Simulation summary

When RbAgCdTe2 (I-4m2, #119) is calculated with HSE06+D3, the volume per atom is 30 Å³ per atom.

We ran r2SCAN on CoNiPt (P3112) and found that its bulk modulus is 229 GPa.

We ran r2SCAN on Cs3AgAl4O8 (P-1, #2) and found that its formation energy per atom is -2.6 eV per atom.

When the (210) surface of CsCl-type LiAg (Pm-3m) is calculated with r2SCAN, the work function Φ is 3.3 eV.

When Cs2Pt (caesium platinide) (P6_3/mmc, #194) is calculated with r2SCAN, the ρ is 6.71 g/cc and the cohesive energy per atom is 2.43 eV per atom.

When the (331) surface of zinc-blende aluminium nitride is calculated with r2SCAN (remark: may be polar), the surface formation energy is 3.3 J m-2.

We ran r2SCAN on hexagonal gallium mononitride (temperature: 500) and found that its phonon thermal conductivity κ_ph in the direction where it is highest, from the Boltzmann equation with r2SCAN at 500 K is 125.75 W/(m·K), its isotopically pure average lattice thermal conductivity at 500 K (r2SCAN, BTE) is 149.12 W/(m·K), its 4-phonon to total scattering rate ratio for heat-carrying modes (phonon BTE, r2SCAN, 500 K) is 14.0 %, its MFP below which phonons contribute 50% of κ_lat at 500 K (r²SCAN, BTE) is 185.8 nm, its aa component of the lattice thermal conductivity tensor at 500 K (BTE with r2SCAN force constants) is 125.27 W/(m·K) and its lattice thermal cond. κ_latt ∥ b (T = 500 K, r2SCAN, Boltzmann eq.) is 125.27 W/(m·K).

We ran r2SCAN+rVV10 on Na4CoGa3O8 (R-3m) and found that its modulus of elasticity in shear is 94 GPa and its Young's modulus of elasticity is 232 GPa.

When ZrCuSiAs-type LaZnAsO (temperature: 300) is calculated with Boltzmann equation in r2SCAN, the direction-averaged lattice contribution to the thermal conductivity at 300 K from Boltzmann transport theory at the r2SCAN level is 5.95 W/(m·K), the minimum over directions of the r2SCAN lattice thermal conductivity (LTC) at 300 K is 3.07 W/(m·K), the κ_ph anisotropy (most conductive over least conductive direction) at T = 300 K in r2SCAN is 2.4, the mean relative phonon linewidth at 300 K (r2SCAN) is 2.0 % and the off-diagonal share of the lattice thermal conductivity at 300 K from r2SCAN Boltzmann transport is 2.39 %.

When Tb4CoFeAlCrO12 (P-1, #2) is calculated with r2SCAN+rVV10 (remark: 4f moments left out), the total magnetic moment per atom is 0.1 μB per atom.

When IrPtP4 (Pbca, #61) (temperature: 300) is calculated with Boltzmann equation in r2SCAN, the mean fractional phonon linewidth at T = 300 K from r²SCAN Boltzmann transport calculations is 0.24 % and the off-diagonal share of the lattice thermal conductivity at 300 K from r2SCAN Boltzmann transport is 0.57 %.

We ran AMSET without the carriers' screening of phonons (r2SCAN's bands fitted to HSE06's, with spin-orbit coupling) on ZrRuOsSi (P4/nmm, #129) (temperature: 300, bands: hse06, carriers: holes, doping: 19) and found that its hole mobility at 300 K (AMSET) is 904 cm²/(V s), its AMSET-calculated p-type mobility at 300 K along the axis with the second-highest mobility is 1072 cm²/(V s), its polar optical phonon (POP) fraction of intrinsic hole scattering at 300 K is 93 %, its inverse hole lifetime due to polar phonons in the impurity-free crystal at 300 K is 9.7 per ps, its hole mobility at p = 10¹⁹ cm⁻³ and 300 K (AMSET) is 514 cm²/(V s) and its σ (p = 10¹⁹ cm⁻³, 300 K, AMSET) is 823 S/cm.

In the lab, SiO2 (phase not stated) shows a mean surface energy of 0.3 J/m². We ran r2SCAN on the (113) surface of keatite (SiO2) (P43212) (remark: may be polar) and found that its surface formation energy is 1.9 J m-2.

When Sc2TiO5 (Cmc21) is calculated with HSE06, the lattice contribution to the thermal conductivity at 300 K, maximum over all directions (Boltzmann transport, HSE06) is 9.94 W/(m·K).

We ran r2SCAN+rVV10 on CsNaSn2Sb2 (R-3m, #166) and found that its aa component of the lattice thermal conductivity tensor at 300 K (BTE with r2SCAN force constants) is 1.18 W/(m·K), its lattice thermal cond. κ_latt ∥ b (T = 300 K, r2SCAN, Boltzmann eq.) is 1.18 W/(m·K), its c-axis κ_lat at 300 K from first-principles Boltzmann transport (r²SCAN) is 0.77 W/(m·K), its MFP below which phonons contribute 50% of κ_lat at 300 K (r²SCAN, BTE) is 9.2 nm, its isotopically pure average lattice thermal conductivity at 300 K (r2SCAN, BTE) is 1.04 W/(m·K) and its 4-phonon to total scattering rate ratio for heat-carrying modes (phonon BTE, r2SCAN, 300 K) is 19.8 %.

When Ni6CrO8 (Fm-3m, #225) is calculated with HSE06, the highest Γ-point phonon frequency without LO–TO splitting (HSE06) is 639 cm-1, the HSE06 I_IR of the most intense line is 5254 km/mol per formula unit, the ΣI_IR/V (all modes, HSE06) is 65.54 km/mol per Å³, the fraction of the total IR intensity in the strongest line (HSE06) is 56 % and the wavenumber of the most intense infrared band calculated with HSE06 is 410 cm-1.

In experiments on PtAs2 (Pa-3), the formation enthalpy is -175.7 kJ/mol (powder, 298 K, torsion effusion decomposition pressures). When PtAs2 (Pa-3) is calculated with r2SCAN, the formation energy per atom is -0.6 eV per atom.

When the (010) surface of ZnMoO4 (P2/c) is calculated with r2SCAN, the VBM depth below vacuum is 7.4 eV.

We ran r2SCAN on Mg2Cd2InAsSe4 (R3m) and found that its bulk modulus is 52 GPa.

When CdZn3Sb8O16 (C2) is calculated with r2SCAN+rVV10, the total magnetic moment per atom is 0.0 μB per atom.

When YCuSi2 (Cmcm, #63) is calculated with r2SCAN+rVV10, the ρ is 5.19 g/cc, the E_hull (compound itself excluded from the hull) is 34 meV atom⁻¹, the cohesive energy per atom is 5.17 eV per atom and the N(E_F) is 0.20 per eV per atom.

When the (10-1) surface of NaCuMgSiS4 (Pc, #7) is calculated with r2SCAN, the surface formation energy is 0.4 J m-2.

We ran r2SCAN, from the optical spectrum on K2MgSb (P4/nmm, #129) and found that its plasma frequency of the Drude term is 1.97 eV.

We ran r2SCAN with the coupling to phonons on HfTi2TaN4 (I4/mmm, #139) and found that its r2SCAN Sommerfeld coefficient is 21.27 mJ/(mol K²).

We ran Boltzmann equation in the hybrid HSE06 on C2ON2 (Pbcn) (temperature: 300) and found that its orientation-averaged phonon thermal conductivity at 300 K calculated with the HSE06 hybrid functional is 158.8 W/(m·K), its HSE06 Boltzmann-transport lattice thermal conductivity κ_l along the poorest-conducting direction at 300 K is 118.71 W/(m·K), its max/min LTC anisotropy at 300 K (DFT-HSE06 + BTE) is 1.57, its mean relative phonon linewidth at 300 K (BTE, HSE06) is 0.31 % and its fractional contribution of the wave-like channel to κ_ph at T = 300 K (BTE, HSE06 force constants) is 0.27 %.

Experimentally, PdO2 (rutile, P42/mnm) has a density of 7.44 g/cm³ (powder, pycnometric). We ran r2SCAN+rVV10 on PdO2 (palladium(IV) oxide) (Pnma, #62) and found that its ρ is 7.11 g/cc, its E_hull (compound itself excluded from the hull) is 18 meV atom⁻¹ and its cohesive energy per atom is 3.87 eV per atom.

When ilmenite-type magnesium metagermanate (R-3, #148) is calculated with G0W0 from r2SCAN, the G₀W₀ valence-band complexity factor is 7.3, the hole mass m_h at the G_0W_0 level (min. over directions) is 1.66 m_0, the maximum directional hole effective mass (G₀W₀) is 4.82 m_0, the assured N_v*K* for holes from single-shot GW is 6.1 and the assured valence-band density of states effective mass in the G0W0 approximation is 6.56 m_0.

When the (40-3) surface of Tb2OBr3 (C2/m, #12) is calculated with r2SCAN+rVV10, the surface formation energy is 0.2 J m-2.

When CaLaC4 (I4_1/amd, #141) is calculated with r2SCAN, the modulus of elasticity in shear is 36 GPa and the Young's modulus of elasticity is 94 GPa.

We ran r2SCAN on Ti3O2 (R-3c, #167) and found that its volume per atom is 11 Å³ per atom.

We ran isotropic Eliashberg theory in r2SCAN on Li2RuSi3 (P63/mmc) (spin-orbit: if heavy) and found that its r2SCAN superconducting transition temperature from isotropic Eliashberg theory including any spin-orbit correction is 20.3 K.

Experimentally, Li2C2 (Immm) has a volume of 11.99 Å³/atom (diffraction). We ran r2SCAN+rVV10 on Li2C2 (dilithium acetylide) (Immm, #71) and found that its volume per atom is 12 Å³ per atom.